Computed values

| Crystal | Symmetry | System | measured | Method | Remark | Maximum zone-center phonon frequency (no LO-TO splitting) [1/cm] |
|---|---|---|---|---|---|---|
| Ni2SnIn | P4/mmm | - | - | r²SCAN | without LO-TO splitting | 194 |
| ordered Ba0.5Ca0.5As | P-6m2 | uniaxially strained by -2% along [1-100] | - | HSE | without LO-TO splitting | 230 |
| AgCu8 | I4/mmm | +0.8% biaxial strain in the (001) plane | - | GGA-PBEsol | without LO-TO splitting | 256 |
| SrCu2In2 | I4/mmm | - | - | HSE | without LO-TO splitting | 156 |
| Cd4ZnS3Se2 | Imm2 | - | - | PET-OMat-S+D3(BJ) (machine-learned potential) | without LO-TO splitting | 307 |
| Ta2Al | P-62m | - | - | r²SCAN | without LO-TO splitting | 337 |
| SrAuZn3 | I4mm | - | - | GGA-PBEsol | without LO-TO splitting | 175 |
| V5Pd | Cmmm | at 4.5 gigapascals | - | MACE-MPA-0 (machine-learned potential) | without LO-TO splitting | 260 |
| zinc telluride | P6_422 | - | ZnTe (F-43m): highest zone-centre phonon = 176.8 cm⁻¹ (inelastic neutron scattering at room temperature) | PET-MAD-S 1.6 (machine-learned potential) | without LO-TO splitting | 189 |
| Au3VSe4 | P-43m | +1.5% (110) biaxial strain, out-of-plane dimension fixed | - | GGA-PBEsol | without LO-TO splitting | 283 |
| Sr2ZrSnO6 | C2/m | - | - | rigid-ion Morse (force field) | without LO-TO splitting | 899 |
| vanadium monoselenide | P6_3/mmc | -2.4% (0001) biaxial strain, out-of-plane dimension fixed | - | r²SCAN | not the ground state; without LO-TO splitting | 262 |